Calculated properties

KAgZrS3 (Cmcm) by PET-OMAD-S+D3(BJ) (machine-learned potential) => formation energy -1.30 eV per atom
ordered Si0.5Ge0.5 (P-6m2), +1% uniaxial strain along [11-20] by GFN1-xTB (tight binding) (remark: doubtful: the gap is so narrow that the bands may be crossed or inverted) => calculated smallest direct gap 1.116 eV
ordered W0.625Mo0.375 (P2), at 16 GPa by rSCAN => density of states within about 0.2 eV of the Fermi level 0.454 states/eV per atom
Pb (Im-3m) by r2SCAN => volume 31.1 Å³ per atom [observed: Pb (Fm-3m): volume = 30.32 Å³/atom (diffraction)]
InGaAlP3 (P3m1), +2.25% biaxial strain in the (11-20) plane by PBEsol => strain normal to the (11-20) plane -1.315 %
RbCa4AsO3 (P-6m2), +1.6% uniaxial strain along [0001], other dimensions held by PBE => energy relative to the unstrained cell 0.724 meV/atom, uniaxial stress, positive in tension 0.707 GPa
ordered Si0.625Ge0.375 (P-43m), -2.25% uniaxial strain along [110], other dimensions held by r2SCAN => energy relative to the unstrained cell 6.266 meV/atom, uniaxial stress, positive in tension -4.312 GPa
TiNbAlC (P-3m1), -3% uniaxial strain along [0001] by PBEsol => volume 13.7 Å³ per atom
RuPtNi2Ge4 (Pm), +2.4% biaxial strain in the (001) plane, other dimensions held by PBEsol => calculated band gap 0.00 eV
PbZnS2 (P-4m2) by PBEsol => formation energy -0.47 eV per atom
MgSnN2 (R3m), at 5 GPa by PET-OMAD-S (machine-learned potential) => volume 13.5 Å³ per atom
AlInGa2O6 (P-3m1), -1.5% biaxial strain in the (10-10) plane by PBE (remark: doubtful) => hole mass (harmonic mean over directions) 1.925 m_e
AlB7N8 (Imm2) by PBE+D3(BJ) => volume 9.7 Å³ per atom
ordered Sn1.5Ge1.5N4 (Pm) by PET-OMAD-S (machine-learned potential) => lowest optical phonon at the zone centre (negative if imaginary) -54.34 cm⁻¹
YZnGaO4 (R3m) by r2SCAN (remark: doubtful: it includes the strain energy of another functional's geometry) => formation energy -2.62 eV per atom
MnCoAlSi (F-43m), +1.5% uniaxial strain along [111], other dimensions held by PBE => lowest optical phonon at the zone centre (negative if imaginary) 220.1 cm⁻¹
ordered Zr0.5Ti0.5S2 (P-3m1) by LDA => lowest optical phonon at the zone centre (negative if imaginary) 42.92 cm⁻¹
HfTe2 (P-3m1) by PBE+D3(BJ) => elastic constant C13 14.03 GPa, elastic constant C33 55.65 GPa, elastic constant C44 22.70 GPa
ZnSnNAs (R3m) by PBEsol => volume 18.7 Å³ per atom
WZrGe2Si2 (Amm2) by PET-OMAD-S (machine-learned potential) => volume 15.4 Å³ per atom
AlBiO4 (I-4) by PBEsol+D3(BJ) (remark: doubtful: it includes the strain energy of another functional's geometry) => energy relative to the P3221 structure 54.59 meV/atom
PbZnSe2 (P3m1) by PBEsol => formation energy -0.43 eV per atom
Ru11Mo (Pmm2), +2% uniaxial strain along [100] by PBE => longest distance from Ru to its first shell of neighbours 2.785 Å, mean transverse strain -0.477 %
ordered Ga0.5Al0.5P (P3m1), -3% uniaxial strain along [11-20] by r2SCAN => static dielectric constant 10.4
Ba2TiSnO6 (Fm-3m), -1.2% biaxial strain in the (001) plane by PBEsol => lowest optical phonon at the zone centre (negative if imaginary) 108.6 cm⁻¹, mean electronic relative permittivity 5.281, long-wavelength refractive index (mean over directions) 2.298, birefringence (extraordinary less ordinary index) -0.003
ordered Hf0.5Zr0.5O2 (P-4m2), -0.5% uniaxial strain along [001] by LDA => calculated band gap 4.09 eV
Pd3Ni4 (R3m), spins alternating (11-20) planes by LDA (remark: doubtful: it includes the strain energy of another functional's geometry) => energy relative to the ferromagnetic start 59.37 meV per Ni atom
Ga2AlP3 (P3m1), on the lattice of Ga2AlAs3 by PET-MAD-S 1.6+D3(BJ) (machine-learned potential) => bulk modulus 51 GPa
TaNb2VO10 (Pm), -1% uniaxial strain along [010] by r2SCAN => mean electron effective mass 2.05 electron masses
C14 Laves phase CaLi2 (P63/mmc) by PBEsol => elastic constant C33 30.47 GPa, elastic constant C44 7.44 GPa, Poisson's ratio (Hill average) 0.279, longitudinal speed of sound in a polycrystal 4.991 km/s, transverse speed of sound in a polycrystal 2.765 km/s, elastic Debye temperature 305.1 K
Ba4Bi3 (I-43d) by vdW-DF-C09 (remark: doubtful: the average over energy may be far from the value at the Fermi level itself, and can even change the other way) => density of states within about 0.4 eV of the Fermi level 0.604 states/eV per atom
MnSnTe3 (R3) by r2SCAN (remark: doubtful: it includes the strain energy of another functional's geometry) => formation energy -0.26 eV per atom